DFT results

yttrium niobate (YNbO<sub>4</sub>) [P2/c], (001) facet, 5.3-Å-thick slab by PW91 => E<sub>vac</sub> − E<sub>CBM</sub> 3.04 eV
indium nitride (InN), (11-20) facet, 5.2-Å-thick slab by LDA => E<sub>vac</sub> − E<sub>CBM</sub> 5.14 eV; vs experiment: InN (P63mc): electron affinity = 5.8 eV (approximate)
KO4Cl [Pnma], (001) surface, 7.4 Å film by PBE+D3 => E<sub>vac</sub> − E<sub>CBM</sub> 1.95 eV
rock-salt sodium bromide [Fm-3m], (001) facet, 11.8-Å-thick slab by PBE+D3 => E<sub>vac</sub> − E<sub>CBM</sub> 2.08 eV; vs experiment: NaBr (Fm-3m): electron affinity = 0.4 eV (experimental parameter quoted from the review by Poole et al.)